CaGeO3 perovskite (Pnma) by revTPSS => G_iso 108 GPa, polycrystalline elastic modulus E 272 GPa, aggregate Poisson's ratio 0.255, elastic constant C11 314 GPa, elastic constant C12 114 GPa, elastic constant C13 112 GPa [measured: shear modulus = 109 GPa (perovskite, isotropic aggregate)]
Rb2In2(Te4O10)(TeO3)2 (P-1, no. 2) by revPBE+D3 => formation energy per atom -1.24 eV/atom
CuSiO3·H2O (R-3) by PBE+D3 => calculated bandgap energy 0.96 eV [measured: band gap = 3.8 eV (rhombohedral dioptase, hexahydrate, powder, 300 K, UV-VIS reflectance)]
BaCoF4 (Cmc21, no. 36) by PBE+D3 => V/N 15.2 Å^3/atom [measured: volume = 15.11 Å³/atom (296 K, diffraction)]
cubic strontium titanium trioxide (Pm-3m, no. 221) by PBE0 => V/N 11.8 Å^3/atom [measured: volume = 11.91 Å³/atom (diffraction)]
HgIn2S4 (mercury thioindate) (Fd-3m, no. 227), on the r2SCAN structure by r2SCANh => calculated minimum direct band gap 1.74 eV [measured: smallest direct gap = 1.75 eV (optical reflection)]
A15 Nb3Ir by vdW-DF2 => formation energy per atom -0.42 eV/atom
BaCu2GeS4 (P3121, no. 152) by HSE06 => V/N 21.9 Å^3/atom [measured: BaCu2GeS4 (P31): volume = 21.65 Å³/atom (diffraction)]
TiBe12 (titanium dodecaberyllide) (I4/mmm, no. 139) by BLYP => elastic constant C33 272 GPa, elastic constant C44 115 GPa, elastic constant C66 110 GPa
Ba5Nb4O15 (P-3m1), on the r2SCAN structure by LAK => calculated minimum direct band gap 3.36 eV [measured: smallest direct gap = 3.9 eV (powder, diffuse reflectance)]
PtTe (R-3m, no. 166) by r2SCAN => formation energy per atom -0.38 eV/atom
TlBiTe2 (thallium bismuth ditelluride) (R-3m, no. 166) by revTPSS => formation energy per atom -0.29 eV/atom